Q: What does PBE give for the (010) surface of GeSi2C2Sn (Cm) (3.4 Å film)?
A: The ionization potential is 4.89 eV.

Q: What does PBEsol give for the (100) surface of CdZn2S2Se (Imm2) (7.9 Å film)?
A: The ionization potential is 5.84 eV.

Q: What does LDA give for the (001) surface of Ti3O5 (Cmcm) (4.9 Å film)?
A: The ionization potential is 4.99 eV.

Task: estimate the PBE0@PBE result for an atomically thin sheet of ZrMo2O8 (P-3m1) (2 monolayers).
Answer: ionization potential 10.38 eV

Q: What does PBEsol give for the (11-20) surface of ScGaN2 (P3m1) (5.0 Å film)?
A: The ionization potential is 4.48 eV.

Q: What does PBE give for the (0001) face of GaAlO3 (R-3) (film 13.4 angstroms in thickness)?
A: The ionization potential is 6.54 eV.

Task: estimate the r2SCAN result for the (001) face of rutile SnO2 (film 8.0 angstroms in thickness).
Answer: ionization potential 6.76 eV
As measured, SnO2 (rutile, P42/mnm) has an ionisation energy of 8.5 eV.

Task: estimate the r2SCAN result for the (001) face of RuSe2 (Pa-3) (film 5.9 angstroms in thickness).
Answer: ionization potential 5.00 eV

Q: What does vdW-DF give for the (11-20) face of PbSbAsO6 (P312) (film 10.4 angstroms in thickness)?
A: The ionization potential is 7.25 eV.

Task: estimate the rev-vdW-DF2 result for an atomically thin sheet of ordered InSe0.5S0.5 (Pm) (2 monolayers).
Answer: ionization potential 6.05 eV

Q: What does PBE+D3 give for the (001) face of strontianite (SrCO3) (film 17.0 angstroms in thickness)?
A: The ionization potential is 4.07 eV.

Task: estimate the LDA result for an atomically thin sheet of MoSSe (Pnma) (3 monolayers).
Answer: ionization potential 5.38 eV

Q: What does HSE06@PBE give for the (11-20) face of ordered Hg0.5Zn0.5S (P3m1) (film 5.9 angstroms in thickness)?
A: The ionization potential is 6.65 eV.

Task: estimate the PBE result for the (001) face of Li4NF (I41/a) (film 4.9 angstroms in thickness).
Answer: ionization potential 2.50 eV

Q: What does HSE06@PBE give for an atomically thin sheet of InSe (R3m) (layer number N = 1)?
A: The ionization potential is 6.45 eV.

Task: estimate the HSE06@PBE result for the (100) face of ZrO2 (P42/nmc) (film 10.9 angstroms in thickness).
Answer: ionization potential 7.16 eV

Task: estimate the PBEsol result for the (100) face of ordered GaAs0.8Sb0.2 (Imm2) (film 4.1 angstroms in thickness).
Answer: ionization potential 5.17 eV

Task: estimate the PBE result for the (11-20) face of Cd2PCl (P3m1) (film 4.3 angstroms in thickness).
Answer: ionization potential 5.48 eV

Task: estimate the r2SCAN result for the (001) face of Sr2PdO3 (Immm) (film 12.7 angstroms in thickness).
Answer: ionization potential 2.97 eV

Task: estimate the HSE06 result for the (11-20) face of ordered AlAs0.5Sb0.5 (R3m) (film 8.4 angstroms in thickness).
Answer: ionization potential 5.48 eV

Task: estimate the LDA result for the (001) face of Nb3N5 (Cmcm) (film 15.5 angstroms in thickness).
Answer: ionization potential 4.91 eV

Task: estimate the HSE06 result for the (100) face of PbSbO2Br (I4mm) (film 5.9 angstroms in thickness).
Answer: ionization potential 5.87 eV

Q: What does LAK give for a sheet of WMo2S3Se3 (Cm) (1 layer) (remark: doubtful)?
A: The ionization potential is 5.60 eV.

Q: What does HSEsol give for the (010) face of InAl2As3 (Imm2) (film 18.7 angstroms in thickness)?
A: The ionization potential is 5.59 eV.

Task: estimate the PBE+D3(BJ) result for neutral antisite Bi on the Sb sublattice (Bi_Sb) in a sheet of BiSbTe3 (simulation box of 20 atoms).
Answer: ionization potential 5.24 eV

Q: What does LDA give for the (100) surface of KGaF4 (I-4m2) (14.9 Å film)?
A: The ionization potential is 8.96 eV.

Q: What does HSE06 give for an atomically thin sheet of LaYGeI2 (R3m) (layer number N = 1) (remark: doubtful)?
A: The ionization potential is 4.85 eV.

Q: What does HSE06@PBE give for an atomically thin sheet of 2H-WTe2 (layer number N = 1)?
A: The ionization potential is 4.82 eV.

Task: estimate the HSE06@PBE result for an atomically thin sheet of 2H-PbI2 (2 monolayers).
Answer: ionization potential 6.68 eV

Q: What does PBE+D3(BJ) give for the (11-20) surface of CdZnTe2 (P3m1) (9.0 Å film)?
A: The ionization potential is 5.34 eV.

Task: estimate the PBEsol result for a sheet of BiSbSeTe2 (remark: doubtful).
Answer: ionization potential 5.54 eV

Task: estimate the r²SCAN+rVV10 result for the (010) surface of Mg2ZnO3 (Immm) (8.6 Å film).
Answer: ionization potential 5.16 eV